Task: estimate the r2SCAN meta-GGA result for SnCu3 (space group No. 221).
Answer: bulk modulus 126 GPa
In the lab, SnCu3 (Pmmn) shows a bulk modulus of 113.8 GPa (ultrasonic pulse-echo).

Task: estimate the r2SCAN meta-GGA result for Rh3MnSc2 (space group No. 65).
Answer: bulk modulus 157 GPa

Q: What does r2SCAN meta-GGA give for CoCu3S4 (space group No. 121)?
A: The bulk modulus is 88 GPa.

Task: estimate the r2SCAN meta-GGA result for Ba3BiHf2O9 (space group P-3m1).
Answer: bulk modulus 149 GPa

Q: What does r2SCAN+U give for double perovskite UMnSr2O6?
A: The bulk modulus is 119 GPa.

Q: What does r2SCAN meta-GGA give for AlAu4Y2Si3 (space group No. 115)?
A: The bulk modulus is 125 GPa.

Q: What does r2SCAN meta-GGA give for MnRu2 (space group C2/m)?
A: The bulk modulus is 209 GPa.

Task: estimate the r2SCAN meta-GGA result for Zr5PdSb3 (space group P63/mcm).
Answer: bulk modulus 125 GPa

Q: What does r2SCAN meta-GGA give for Au3Ca4Ge (space group No. 25)?
A: The bulk modulus is 52 GPa.

Q: What does r2SCAN+U give for FeCu5O8 (space group No. 216)?
A: The bulk modulus is 190 GPa.

Q: What does r2SCAN+rVV10 give for alpha-(UO2)2(C2O4)(OH)2·2H2O?
A: The bulk modulus is 32 GPa.

Task: estimate the r2SCAN meta-GGA result for BiMn4Sb3 (space group No. 25).
Answer: bulk modulus 52 GPa

Task: estimate the r2SCAN+U result for BaNiC2O6 (space group No. 148).
Answer: bulk modulus 86 GPa

Q: What does r2SCAN meta-GGA give for NbPd4Pt (space group Cmmm)?
A: The bulk modulus is 206 GPa.

Q: What does r2SCAN meta-GGA give for LaYMgAl (space group F-43m)?
A: The bulk modulus is 49 GPa.

Task: estimate the r2SCAN meta-GGA result for In3GaP4 (space group P-43m).
Answer: bulk modulus 72 GPa

Q: What does r2SCAN+rVV10 give for C3H4BrN3O3Pb (space group No. 33)?
A: The bulk modulus is 26 GPa.

Task: estimate the r2SCAN meta-GGA result for Al3AgBa (space group No. 107).
Answer: bulk modulus 57 GPa

Q: What does r2SCAN meta-GGA give for Ag4Ca4Sr3 (space group No. 71)?
A: The bulk modulus is 27 GPa.

Task: estimate the r2SCAN meta-GGA result for BaMgZn2Al (space group I-4m2).
Answer: bulk modulus 44 GPa

Task: estimate the r2SCAN meta-GGA result for In2CuY (space group No. 139).
Answer: bulk modulus 72 GPa

Task: estimate the r2SCAN meta-GGA result for zinc tungstate (space group No. 14).
Answer: bulk modulus 185 GPa
As measured, ZnWO4 (wolframite, P2/c) has a bulk modulus of 145 GPa (powder, high-pressure x-ray diffraction).

Q: What does r2SCAN meta-GGA give for GaVRh2 (space group No. 139)?
A: The bulk modulus is 228 GPa.

Q: What does r2SCAN meta-GGA give for GaIn4Zr5 (space group No. 123)?
A: The bulk modulus is 102 GPa.

Q: What does r2SCAN+U give for CaMnP2O8 (space group No. 12)?
A: The bulk modulus is 88 GPa.

Task: estimate the r2SCAN+U result for SnCoBi2O6 (space group No. 14).
Answer: bulk modulus 154 GPa

Q: What does r2SCAN meta-GGA give for Ga2In6PtO8 (space group No. 225)?
A: The bulk modulus is 144 GPa.

Q: What does r2SCAN meta-GGA give for Sc5TeSe5 (space group No. 12)?
A: The bulk modulus is 69 GPa.

Q: What does r2SCAN+rVV10 give for Ca6SiBi2 (space group No. 189)?
A: The bulk modulus is 38 GPa.

Task: estimate the r2SCAN meta-GGA result for CoY2B10 (space group No. 55).
Answer: bulk modulus 194 GPa

Q: What does r2SCAN meta-GGA give for PdTi3C2 (space group No. 194)?
A: The bulk modulus is 198 GPa.

Q: What does r2SCAN meta-GGA give for AlZnAg4 (space group No. 65)?
A: The bulk modulus is 108 GPa.